Calculated properties

formula; space group; system; theory; remark; result; experimental value
Mo1 S3 Te1 Zr1; P3m1, No. 156; -; PW91; doubtful; density of states within about 0.4 eV of the Fermi energy 0.466 states/eV per atom; -
Ga3 In3 Se4 Te2; Cm, No. 8; free-standing 2D crystal, layer count 1; PET-MAD-S 1.6+D3(BJ) (machine-learned potential); -; energy of cleavage 0.3 J/m^2; -
As10 Cu4 Sn1; R3m, No. 160; Pt at the Cu position (4-fold site), 1 of 8 replaced; PBE; -; calculated energy gap between occupied and unoccupied states 0.000 eV; -
Ni6Al5In4; R3; -; LDA; -; density of states within about 0.4 eV of the Fermi energy 0.316 states/eV per atom; -
CaF2-type NiSi2; -; (110) slab, 7.6 Å thin film; PBEsol; -; "average nearest-neighbour interatomic distance 2.311 Å; slab thickness between the outermost nuclei 5.695 Å; minimum nearest-neighbour distance 2.272 Å"; -
Au1 Pt1; P-6m2, No. 187; (11-20) slab, 4.2 Å thin film; PBEsol; -; E_vac − EF 5.3 eV; -
HfWN; P31m; neutral Hf-on-W antisite, 27-atom cell; LDA; -; density of states within about 0.4 eV of the Fermi energy 0.310 states/eV per atom; -
WC-type MoN; P-6m2, No. 187; (11-20) slab, 8.6 Å thin film; PBE; -; "average nearest-neighbour interatomic distance 2.125 Å; slab thickness between the outermost nuclei 7.066 Å; minimum nearest-neighbour distance 2.085 Å"; -
Se1 Te1 W1; -; neutral missing Te atom in a sheet, supercell of 36 atoms; HSE06@PBE; doubtful; conduction band minimum below the vacuum level 3.9 eV; -
Pd2 Si2 Th1; I4/mmm, No. 139; Li at the Pd position, 1 of 10 replaced; r²SCAN; -; density of states within about 0.4 eV of the Fermi energy 0.416 states/eV per atom; -
ordered Sn0.5Ge0.5O2; Pmn2_1, No. 31; -; PBEsol; -; "a-axis lattice constant 3.066 Å; b 9.232 Å; unit-cell parameter c 4.575 Å"; -
Pd3 Ti2; Cmcm, No. 63; (001) slab, 6.8 Å thin film; PBE; -; density of states within about 0.2 eV of the Fermi energy 0.980 states/eV per atom; -
ordered In0.4Al0.6As; Cm, No. 8; neutral missing Al atom (site 1 of 3), 30-atom simulation cell, with respect to the elemental phases; PBE+D3; doubtful: it includes the strain energy of another functional's geometry; formation enthalpy 2.7 eV; -
Sr2TiNbO6; P4/mmm; As substituting for O (next to 2 Ti), 8.33% As; PBE; -; "a-axis lattice constant 5.664 Å; unit-cell parameter c 4.332 Å; avg. dopant–NN distance (2 neighbors) 2.369 Å; volumetric strain based on volume per atom 8.194 %"; -
Au3 Li1; Pm-3m, No. 221; (111) slab, 6.9 Å thin film; SevenNet-l3i5 (machine-learned potential); -; E_surf 0.6 J/m^2; -
Eu1 O1; -; (110) slab, thickness ~9 Å, Gd replacing the outermost Eu atoms; r²SCAN; doubtful; "density of states within about 0.2 eV of the Fermi energy 0.707 states/eV per atom; spin polarization near the Fermi level -30.33 %; highest spin moment of any atom 7.057 μB"; -
Zr; -; (11-20) film, about 8 Å thick, with Hf for the outermost Zr; PBEsol; -; density of states within about 0.2 eV of the Fermi energy 1.217 states/eV per atom; -
Cl1 La5 Sn3; P6_3/mcm, No. 193; -; r²SCAN+rVV10; -; density of states within about 0.4 eV of the Fermi energy 0.729 states/eV per atom; -
beta-tin-type InSb; -; (100) slab, 8.7 Å thin film; r²SCAN+SOC; -; density of states within about 0.2 eV of the Fermi energy 0.355 states/eV per atom; -
ScNbRu2Si2; Pmn21; -; PET-OMat-S (machine-learned potential); -; mean atomic volume 16 Å³/atom; -
W2MoSi6; C222; (001) surface, 19.8 Å film; SCAN; doubtful: it includes the strain energy of another functional's geometry; E_surf 2.2 J/m^2; -
Ag2 Al3 Cu1; P3m1, No. 156; -; PBE; -; density of states within about 0.4 eV of the Fermi energy 0.310 states/eV per atom; -
anatase-type ZrO2; -; (100) slab, 8.1 Å thin film; HSE06@PBE; -; ionisation energy 8.0 eV; -
Mg2 O4 Sn1 Zn1; I4mm, No. 107; (110) slab, 4.3 Å thin film; SevenNet-l3i5 (machine-learned potential); -; E_surf 0.3 J/m^2; -
ordered In0.75Ga0.25N; Pm, No. 6; Cd at the Ga position, 1 of 4 replaced; LDA; -; substitution energy E_sub 3.1 eV; -
As2 Se3; C2/m, No. 12; -; PBE+D3(BJ); -; mean atomic volume 23 Å³/atom; volume 23.13 Å³/atom (diffraction)
monoclinic InSe; -; free-standing 2D crystal, 3 layers thick; rev-vdW-DF2; -; conduction band minimum below the vacuum level 4.4 eV; InSe (layered, R3m): electron affinity 4.45 eV (few layers)
Mn1 Se1; Fm-3m, No. 225; (001) slab, 5.2 Å thin film; PBE; "not the ground state; doubtful: it includes the strain energy of another functional's geometry"; E_surf 0.1 J/m^2; -
Si2CGe; R3m; (11-20) surface, 6.9 Å film; PBEsol; -; density of states within about 0.2 eV of the Fermi energy 0.297 states/eV per atom; -
Mo2 W1; Fmmm, No. 69; (100) slab, 7.8 Å thin film; PBE; -; E_vac − EF 4.0 eV; -
ordered Sc0.5In0.5N; I4_1/amd, No. 141; (001) slab, 4.5 Å thin film; LDA; -; E_surf 1.2 J/m^2; -
RbKCl2; P4/mmm; (110) surface, 9.8 Å film; HSE06@PBE; -; ionisation energy 7.1 eV; -